Within r2SCAN0, Ag8Bi7ScF32 (I4/mmm) is found to have a volume of 14.7 Å³/atom.
RaPd6Ga4 (P-6m2) was studied in r2SCAN, where its volume equals 17.5 Å³/atom.
Within r2SCAN, HgCd2 (I4/mmm) is found to have a volume of 22.8 Å³/atom.
Hg16CdBe15Te32 (I-4) was studied in HSEsol, where its volume equals 27.5 Å³/atom.
Ba2HfTiO6 (Fm-3m) was studied in r2SCAN+rVV10, where its volume equals 13.5 Å³/atom.
Within r2SCAN+rVV10, HfB (Cmcm) is found to have a volume of 12.8 Å³/atom.
HfZrIr (Fmmm) was studied in r2SCAN, where its volume equals 20.1 Å³/atom.
C2O2N2Br2 (P212121) was studied in r2SCAN+rVV10, where its volume equals 17.9 Å³/atom. As measured, it has a volume of 18.27 Å³/atom (90 K, diffraction).
Within r2SCAN, La2MnVO6 (P2_1/c) is found to have a volume of 12.3 Å³/atom.
CdAl4As4Se (R3m) was studied in HSE06, where its volume equals 23.9 Å³/atom.
Sc5Au4Tl (P4/mmm) was studied in r2SCAN, where its volume equals 20.1 Å³/atom.
Sb8Te3S9 (P-1) was studied in HSE06+D3, where its volume equals 24.7 Å³/atom.
manganese(II) selenite (Pnma) was studied in r2SCAN, where its volume equals 12.3 Å³/atom. Experimentally, MnSeO3 (Pnma) has a volume of 12.33 Å³/atom (diffraction).
Within r2SCAN, Ta3B4 (Immm) is found to have a volume of 10.3 Å³/atom. In experiments on it, the volume is 10.30 Å³/atom (diffraction).
Within r2SCAN, PdPt2Bi2 (R-3m) is found to have a volume of 21.4 Å³/atom.
Within r2SCAN, Ca2Ag7 (Cmcm) is found to have a volume of 20.5 Å³/atom.
Within r2SCAN+U, CoMn(PO4)2 (P2_1/m) is found to have a volume of 11.2 Å³/atom.
Within optB86b-vdW, aluminium monosulfide (P6_3/mmc) is found to have a volume of 21.8 Å³/atom.
V3SiN (Cmcm) was studied in r2SCAN+rVV10, where its volume equals 11.2 Å³/atom.
Within r2SCAN+rVV10, SrZn2Te3 (Cc) is found to have a volume of 31.7 Å³/atom.
Within HSE06, Tl2GeS3 (P-1) is found to have a volume of 29.4 Å³/atom.
Within r2SCAN, CuNiSe2 (P-1) is found to have a volume of 18.0 Å³/atom.
Within r2SCAN, Rh3Pb2Sb (Cmcm) is found to have a volume of 20.1 Å³/atom.
Within r2SCAN, SrAu3Zn2 (Cmcm) is found to have a volume of 20.9 Å³/atom.